Calculated properties

- MgGeAs2 in I-42d, #122: DD-RSH-CAM calculated electronic band gap from the dielectric-dependent range-separated hybrid DD-RSH-CAM 1.69 eV
- γ-GeTe in Pnma: DD-RSH-CAM calculated electronic band gap from the dielectric-dependent range-separated hybrid DD-RSH-CAM 0.27 eV; vs measured: GeTe (distorted rock salt, R3m): band gap 0.6 eV
- CdZn4S5 in I-4: DD-RSH-CAM calculated electronic band gap from the dielectric-dependent range-separated hybrid DD-RSH-CAM 3.75 eV; vs measured: CdZn4S5 (alloy, F-43m): band gap 3.25 eV (film, 190 nm, optical absorption)
- Sr2Pb3O8 in C2/m, #12: DD-RSH-CAM calculated electronic band gap from the dielectric-dependent range-separated hybrid DD-RSH-CAM 3.68 eV